In the lab, Cs2SnBr3I3 (cubic, Fm-3m) shows a band gap of 1.43 eV. When Cs2SnBr3I3 in Fmm2 is calculated with HSE06@PBE, the calculated smallest direct gap is 1.333 eV.
We ran HSE06@PBE on ordered GaP0.5Sb0.5 in Pmm2 and found that its calculated smallest direct gap is 0.848 eV.
When SrO2 in I4/mmm (4 GPa) is calculated with GW (G0W0@PBE), the calculated smallest direct gap is 5.066 eV.
We ran HSEsol on Au2AsPO8 in C2 and found that its calculated smallest direct gap is 3.316 eV.
When NaBaZrBiO6 in P4/nmm is calculated with r2SCAN meta-GGA, the calculated smallest direct gap is 2.003 eV.
When Li2SrSiO4 in P3121 (at 15 GPa) is calculated with DFT (PBEsol), the calculated smallest direct gap is 5.389 eV.
When SnSi5C6 in P3m1 (uniaxial strain ∥ [0001]: +1.5%) is calculated with HSE06@PBE, the calculated smallest direct gap is 3.343 eV.
We ran HSE06@PBE on InAlO3 in R3m (uniaxial strain ∥ [0001]: +1.6%) and found that its calculated smallest direct gap is 3.838 eV.
In the lab, CaO (Fm-3m) shows a smallest direct gap of 6.88 eV (NaCl type, single crystal, 2 K, direct gap at X point). We ran r2SCAN meta-GGA on lime (CaO) and found that its calculated smallest direct gap is 4.564 eV.
When RbKHgO2 in I4mm (uniaxial strain ∥ [001]: -1.2%) is calculated with DFT (PBE), the calculated smallest direct gap is 2.082 eV.
We ran HSE06@PBE on antifluorite Li2Te in Fm-3m and found that its calculated smallest direct gap is 3.897 eV.
We ran HSE03 on In4TeSeS2 in P3m1 and found that its calculated smallest direct gap is 0.737 eV.
When Pb3Zn2SeTe4 in C2/m (uniaxial strain ∥ [100]: +1.6%) is calculated with r2SCAN meta-GGA, the calculated smallest direct gap is 0.598 eV.
When Sr2HfZrO6 in Amm2 is calculated with RPBE, the calculated smallest direct gap is 4.014 eV.
We ran HSE03 on TiSnO4 in Pnc2 (uniaxial strain ∥ [010]: -2.4%) and found that its calculated smallest direct gap is 4.186 eV.
Experiment gives WMoS2Se2 (alloy, P63/mmc) an optical gap of 1.74 eV (nanostructure, UV-Vis absorbance). We ran PBE+D3(BJ) on WMoS2Se2 in P-6m2 (-1.5% biaxial strain in the (0001) plane) and found that its calculated smallest direct gap is 0.901 eV.